We ran DFT (LDA) on Li3Al2GaS6 (C2) and found that its CBM effective mass is 0.24 m_e.
We ran DFT (LDA) on the (110) surface of Pb2SeS (P4/mmm) (12.2 Å film) and found that its valence band maximum below the vacuum level is 4.77 eV.
When α-V2O5 (Pmmn) is calculated with DFT (LDA), the theoretical smallest valence-to-conduction band gap at the same k-point is 2.003 eV. In experiments on V2O5 (Pmmn), the smallest direct gap is 2.3 eV (powder, diffuse reflectance).
When rock-salt SrSe (Fm-3m) is calculated with DFT-PBEsol, the static k value is 11.5. Experimentally, it has a static permittivity of 8.5.
When a two-dimensional crystal of rhombohedral molybdenum disulphide (1 ML) is calculated with optB86b-vdW, the CBM effective mass is 0.48 m_e.
We ran DFT-PBE on alpha-bismuth and found that its length of lattice vector a is 4.586 Å, its lattice parameter c is 12.14 Å, its density is 9.417 g cm⁻³, its mean nearest-neighbor separation is 3.108 Å and its min. internuclear distance is 3.108 Å. Experiment gives it a = 4.546, c = 11.862 Å (hexagonal axes, 298 K, asymmetric X-ray film method) and a density of 9.8 g/cm³ (A7, 293 K).
We ran PET-MAD-S 1.6 (machine-learned potential) on trigonal Zn3MgS4 (11-20) (P3m1) (3.8 Å thick layer) and found that its surface energy per unit area is 0.45 J/m2.
We ran DFT (r2SCAN) on the (11-20) surface of MnFeNi (P3m1) (3.6 Å film) and found that its total magnetic moment per atom is 2.49 μ_B/atom.
We ran DFT-PBE on a two-dimensional crystal of monoclinic ZrHfSe3Te (Pm) (1 ML) (remark: doubtful) and found that its electronic density of states near the Fermi level (within about 0.2 eV) is 0.128 states/eV per atom.
We ran SevenNet-0+D3(BJ) (machine-learned potential) on a two-dimensional crystal of monoclinic HfSSe (P21/m) (3-layer slab) and found that its cleaving energy is 0.44 J/m2.
We ran HSE06@PBE on the (10-10) surface of wurtzite AlN (P63mc) (13.5 Å film) and found that its theoretical smallest valence-to-conduction band gap at the same k-point is 4.029 eV. As measured, bulk AlN (2H, P63mc) has a band gap of 6.2 eV (300 K).
When rhombohedral MgLiNaC2O6 (R3) is calculated with DFT-PBE, the modulus of rigidity (Hill average) is 30.08 GPa, the Hill-averaged Young's modulus is 75.07 GPa, the ω_max(Γ) of the simulation cell is 1414 cm^-1, the VRH Poisson's ratio is 0.248, the polycrystalline longitudinal sound velocity is 6.028 km s⁻¹ and the polycrystalline transverse sound velocity is 3.491 km s⁻¹.